{"compound": "ReO3-type CaF6Zr", "expt.": "highest zone-centre phonon = 637 cm⁻¹ (powder, 295 K, micro-Raman)", "method": "DFT (r2SCAN)", "remark": "without LO-TO splitting", "highest Γ-point phonon frequency [cm^-1]": 629}
{"compound": "Fe2NaO6Pb", "space_group": "Pc", "method": "DFT (r2SCAN)", "net spin moment [μB/atom]": 0.70}
{"compound": "CoCs2I6Na", "space_group": "Fm-3m", "method": "DFT (r2SCAN)", "formation energy from the elements [eV/atom]": -1.03}
{"compound": "AlO9P3", "space_group": "I-42d", "expt.": "AlO9P3 (P21/c): volume = 13.98 Å³/atom (296 K, diffraction)", "method": "r2SCAN+rVV10", "volume [A^3/atom]": 16.0}
{"compound": "B2NbW3", "space_group": "Fmm2", "method": "DFT (r2SCAN)", "bulk elastic modulus [GPa]": 314}
{"compound": "Ag4As2Li", "space_group": "R-3m", "method": "DFT (r2SCAN)", "volumetric mass density [g/cm³]": 7.62, "energy above the convex hull of competing phases [meV atom⁻¹]": 93, "cohesive energy (E_coh) [eV/atom]": 2.76, "D(EF) [per eV per atom]": 0.32}
{"compound": "LaMn3Ni3", "space_group": "P6_3/mmc", "method": "DFT (r2SCAN)", "net spin moment [μB/atom]": 0.00}
{"compound": "La2NiZn3", "space_group": "Cm", "method": "DFT-PBE", "formation energy from the elements [eV/atom]": -0.35}